DFT results

formula, symmetry, system, functional, remark, result, measured
Cu2CaSiTe4, #121, -, RPBE+D3, -, electron effective mass m* 0.58 mₑ, -
Sr2WMoO6, Fm-3m, -, LDA, doubtful, spin polarisation of the electronic states near the Fermi level 6.49 %, -
hexagonal GeSb4Te7, -, +2.4% biaxial strain in the (0001) plane, r²SCAN+rVV10, -, perpendicular strain ε⊥ along the (0001) normal -2.691 %, -
RbKAl2F8, #65, -, HSE06+D3(BJ), -, computed band gap Eg 9.44 eV, -
L11 CoPt, R-3m, -, PBEsol, -, mean atomic volume 13.1 Å3/atom, CoPt (P4/mmm): volume = 13.34 Å³/atom (diffraction)
La2Ag4TlCd, #123, -, PBE, -, electronic DOS in a window of about ±0.2 eV centered on the Fermi energy 0.717 states/eV per atom; Voigt–Reuss–Hill shear modulus 10.88 GPa; isotropic Young's modulus in the Voigt–Reuss–Hill (VRH) scheme 30.76 GPa; elastic tensor component C11 73.76 GPa; elastic tensor component C12 50.97 GPa; elastic tensor component C13 53.37 GPa, -
Cr4OS3Cl4, #25, -, rev-vdW-DF2, -, ΔHf -1.08 eV atom⁻¹, -
TiFe, Pm-3m, -, WC, -, mean atomic volume 12.5 Å3/atom, volume = 13.18 Å³/atom (diffraction)
PtS2, -, isolated sheet, PBE, -, ionization potential 6.48 eV, -
Ga4As3N, P-43m, -, PBEsol, doubtful, electronic DOS in a window of about ±0.2 eV centered on the Fermi energy 0.090 states/eV per atom, -
VCuO4, Imma, +3% uniaxial strain along [001], PET-OMat-S (machine-learned potential), -, E(ε) − E(0) 1.062 meV atom⁻¹; uniaxial stress (tension positive) 0.876 GPa, -
fluorite CaF2, -, -1% biaxial strain in the (001) plane, HSE06@PBE, -, computed band gap Eg 9.26 eV, unstrained CaF2 (Fm-3m): band gap = 11.8 eV
LiGaSe2, Ama2, -, PET-OMat-S+D3(BJ) (machine-learned potential), -, Voigt–Reuss–Hill shear modulus 17.11 GPa; isotropic Young's modulus in the Voigt–Reuss–Hill (VRH) scheme 44.89 GPa; maximum phonon frequency at Γ (simulation cell) 471.7 1/cm; ΔE relative to the I-42d configuration 51.16 meV atom⁻¹; polycrystalline Poisson's ratio ν (Hill average) 0.312; isotropic aggregate VP 3.821 km s⁻¹, -
PtCuAl, #216, -, PET-OMat-S (machine-learned potential), -, Voigt–Reuss–Hill shear modulus 10.62 GPa; isotropic Young's modulus in the Voigt–Reuss–Hill (VRH) scheme 31.01 GPa; elastic tensor component C11 145.6 GPa; elastic tensor component C12 123.6 GPa; elastic tensor component C44 10.37 GPa, -
Ti5NiBSi2, #38, -1% biaxial strain in the (001) plane, PBEsol, -, electronic DOS in a window of about ±0.2 eV centered on the Fermi energy 0.937 states/eV per atom; E(ε) − E(0) 2.528 meV atom⁻¹; average of the two in-plane principal stresses (tension taken as positive) -2.935 GPa, -
CaMgCl4, #12, "+2% uniaxial strain along [010], other dimensions held", PET-OMAD-S+D3(BJ) (machine-learned potential), without LO-TO splitting, highest-frequency Γ mode without LO–TO splitting 321 1/cm, -
InCuNiSn, #216, -, PBEsol, -, electronic DOS in a window of about ±0.2 eV centered on the Fermi energy 0.501 states/eV per atom; Fermi velocity averaged over the Fermi surface 7.146 10⁵ m/s, -
beta-Sn3N4, P63/m, "+2% biaxial strain in the (11-20) plane, other dimensions held", LDA, -, E(ε) − E(0) 11.76 meV atom⁻¹; average of the two in-plane principal stresses (tension taken as positive) 5.723 GPa, -
AuZn2Ga2, Ccc2, -1% biaxial strain in the (010) plane, PBE, "doubtful: the k-mesh, or the interpolation on it, may be too coarse", electronic DOS in a window of about ±0.2 eV centered on the Fermi energy 0.299 states/eV per atom, -
zincblende AlAs, -, at 1 GPa, GW (G0W0 from PBE), -, computed band gap Eg 2.03 eV, AlAs (F-43m) at ambient pressure: band gap = 2.2 eV (0 K)
In5AlAs6, #156, -0.75% biaxial strain in the (0001) plane, LDA, -, E(ε) − E(0) 1.246 meV atom⁻¹; average of the two in-plane principal stresses (tension taken as positive) -0.983 GPa, -
PbGeSiN4, #6, -, PBE, doubtful: it includes the strain energy of another functional's geometry, ΔHf 0.24 eV atom⁻¹, -
ordered SnS0.5Se1.5, #164, -3% biaxial strain in the (0001) plane, PBE0@PBE, -, computed band gap Eg 1.56 eV, -
Au2InGaO4, #12, -, r2SCAN, -, computed band gap Eg 0.18 eV, -